Calculated properties

We ran r2SCANh on Sr5As2O2 (Ima2) and found that its electronic permittivity is 5.57, its lowest optical vibration at Γ is 52 cm⁻¹ and its highest vibration at Γ, with the longitudinal shift is 445 cm⁻¹.
When ZnGaAlSiAs4 (I-4) is calculated with HSEsol, the electronic permittivity is 9.83, the lowest optical vibration at Γ is 84 cm⁻¹ and the highest vibration at Γ, with the longitudinal shift is 415 cm⁻¹.
When IrB (F-43m) is calculated with HSEsol, the electronic permittivity is 42.25, the lowest optical vibration at Γ is 639 cm⁻¹ and the highest vibration at Γ, with the longitudinal shift is 679 cm⁻¹.
We ran HSE06, on the structure from r2SCAN+U on Ca<sub>2</sub>MnO<sub>4</sub> (I4<sub>1</sub>/acd) and found that its electronic permittivity is 4.91.
When Ti<sub>5</sub>WO<sub>13</sub> (C2) is calculated with HSE06, the electronic permittivity is 5.81, the lowest optical vibration at Γ is 32 cm⁻¹ and the highest vibration at Γ, with the longitudinal shift is 1010 cm⁻¹.
We ran HSEsol on famatinite Ga<sub>3</sub>AlAs<sub>4</sub> and found that its electronic permittivity is 10.08, its lowest optical vibration at Γ is 85 cm⁻¹ and its highest vibration at Γ, with the longitudinal shift is 380 cm⁻¹.
When Ca<sub>2</sub>MgSiF<sub>2</sub> (P6<sub>3</sub>/mmc) is calculated with r2SCAN, the electronic permittivity is 6.28, the lowest optical vibration at Γ is 57 cm⁻¹, the highest vibration at Γ, with the longitudinal shift is 455 cm⁻¹, the lowest polar vibration is 89 cm⁻¹ and the static birefringence is 1.49.
We ran r2SCANh on Li<sub>5</sub>Sc<sub>4</sub>WIr<sub>4</sub>AuSn<sub>5</sub> (I-4) and found that its electronic permittivity is 16.24, its lowest optical vibration at Γ is 82 cm⁻¹ and its highest vibration at Γ, with the longitudinal shift is 406 cm⁻¹.
We ran r2SCAN on Li<sub>2</sub>CN<sub>2</sub> (I4/mmm) and found that its electronic permittivity is 2.63, its lowest optical vibration is 290 cm⁻¹, its highest vibration at Γ, with the longitudinal shift is 2215 cm⁻¹ and its polar coupling factor 1/ε∞ − 1/ε0 is 0.181.
We ran r2SCAN on Sc4TiO8 (Cm) and found that its electronic permittivity is 4.19, its lowest optical vibration at Γ is 49 cm⁻¹, its highest vibration at Γ, with the longitudinal shift is 823 cm⁻¹ and its mean frequency of the polar vibrations is 102 cm⁻¹.
We ran r2SCAN0 on Hf<sub>2</sub>ZrO<sub>6</sub> (I4/m) and found that its electronic permittivity is 3.22, its lowest optical vibration at Γ is 60 cm⁻¹ and its highest vibration at Γ, with the longitudinal shift is 783 cm⁻¹.
We ran r2SCAN on Zn<sub>4</sub>SiO<sub>6</sub> (P2<sub>1</sub>) and found that its electronic permittivity is 3.36, its lowest optical vibration at Γ is 81 cm⁻¹, its highest vibration at Γ, with the longitudinal shift is 1006 cm⁻¹ and its mean frequency of the polar vibrations is 285 cm⁻¹.
When Cs2RbTaO4 (R-3) is calculated with PBE0, the electronic permittivity is 2.52, the lowest optical vibration at Γ is 22 cm⁻¹ and the highest vibration at Γ, with the longitudinal shift is 850 cm⁻¹.
We ran PBEsol on Sc<sub>4</sub>TaNb<sub>3</sub>O<sub>16</sub> (Pmm2) and found that its electronic permittivity is 5.64, its lowest optical vibration at Γ is 57 cm⁻¹, its highest vibration at Γ, with the longitudinal shift is 817 cm⁻¹ and its mean frequency of the polar vibrations is 121 cm⁻¹.
When CuBe<sub>4</sub>O<sub>5</sub> (P-4m2) is calculated with HSE06, on the structure from r2SCAN+U, the electronic permittivity is 3.44.
When KN<sub>3</sub>H (P1) is calculated with HSE06, the electronic permittivity is 2.11, the lowest optical vibration at Γ is 20 cm⁻¹ and the highest vibration at Γ, with the longitudinal shift is 3582 cm⁻¹.
We ran r2SCAN on Ge<sub>5</sub>Si<sub>3</sub>S<sub>16</sub> (P1) and found that its electronic permittivity is 4.72.
When Sc<sub>10</sub>TaNb<sub>9</sub>O<sub>40</sub> (C2) is calculated with r2SCAN, the electronic permittivity is 5.17, the lowest optical vibration at Γ is 61 cm⁻¹, the highest vibration at Γ, with the longitudinal shift is 842 cm⁻¹ and the mean frequency of the polar vibrations is 95 cm⁻¹.
We ran r2SCAN on LiCaCuSiS<sub>4</sub> (P3<sub>1</sub>) and found that its electronic permittivity is 5.14, its lowest optical vibration at Γ is 45 cm⁻¹ and its highest vibration at Γ, with the longitudinal shift is 565 cm⁻¹.
We ran r2SCAN on CsPaI6 (R-3m) and found that its electronic permittivity is 4.15.
We ran PBEsol+U, on the structure from r2SCAN on KUS<sub>3</sub> (Pnma) and found that its electronic permittivity is 8.77.
When NbVO<sub>5</sub> (P4/n) is calculated with r2SCAN+U, the electronic permittivity is 5.03, the lowest optical vibration at Γ is 87 cm⁻¹, the highest vibration at Γ, with the longitudinal shift is 1026 cm⁻¹, the lowest polar vibration is 181 cm⁻¹ and the static birefringence is 2.82.
We ran r2SCAN on ScAlTiO5 (Pnma) and found that its electronic permittivity is 4.12, its lowest optical vibration at Γ is 96 cm⁻¹ and its highest vibration at Γ, with the longitudinal shift is 949 cm⁻¹.
When ErReO5 (C2221) is calculated with PBE0, the electronic permittivity is 3.10, the lowest optical vibration at Γ is 27 cm⁻¹ and the highest vibration at Γ, with the longitudinal shift is 1059 cm⁻¹.
We ran r2SCAN on Li<sub>2</sub>HfWN<sub>4</sub> (Pc) and found that its electronic permittivity is 6.25, its lowest optical vibration at Γ is 94 cm⁻¹, its highest vibration at Γ, with the longitudinal shift is 921 cm⁻¹ and its mean frequency of the polar vibrations is 357 cm⁻¹.
When NaVO<sub>3</sub> (R3c) is calculated with r2SCAN, the electronic permittivity is 5.12, the lowest optical vibration at Γ is 101 cm⁻¹ and the highest vibration at Γ, with the longitudinal shift is 934 cm⁻¹.
We ran B3LYP on GeO2 (C2/m) and found that its electronic permittivity is 3.07, its lowest optical vibration at Γ is 103 cm⁻¹ and its highest vibration at Γ, with the longitudinal shift is 815 cm⁻¹. Experiment gives GeO2 (P42/mnm) an electronic permittivity of 4.4 (along c).
When Ca<sub>2</sub>CrVO<sub>6</sub> (P2<sub>1</sub>/c) is calculated with HSE06, on the structure from r2SCAN+U, the electronic permittivity is 6.10.
When Li<sub>4</sub>LuSc<sub>3</sub>C<sub>2</sub>O<sub>4</sub> (C2/m) is calculated with r2SCAN, the electronic permittivity is 7.99, the lowest optical vibration at Γ is 118 cm⁻¹, the highest vibration at Γ, with the longitudinal shift is 705 cm⁻¹, the lowest polar vibration is 144 cm⁻¹ and the static birefringence is 3.53.
We ran r2SCAN+U on TiV2O7 (P1) and found that its electronic permittivity is 6.26, its lowest optical vibration is 62 cm⁻¹, its highest vibration at Γ, with the longitudinal shift is 1064 cm⁻¹, its largest principal Born charge of Ti is 9.94 e and its largest principal refractive index is 2.64.
We ran r2SCAN on MnSiP<sub>5</sub> (Cm) and found that its electronic permittivity is 16.46, its lowest optical vibration is 231 cm⁻¹, its highest vibration at Γ, with the longitudinal shift is 532 cm⁻¹, its largest principal refractive index is 4.11 and its mean Born charge of Mn is -7.22 e.
We ran r2SCANh on Bi<sub>2</sub>Ti<sub>2</sub>O<sub>7</sub> (P4<sub>1</sub>2<sub>1</sub>2) and found that its electronic permittivity is 6.14, its lowest optical vibration at Γ is -53 cm⁻¹ and its highest vibration at Γ, with the longitudinal shift is 807 cm⁻¹.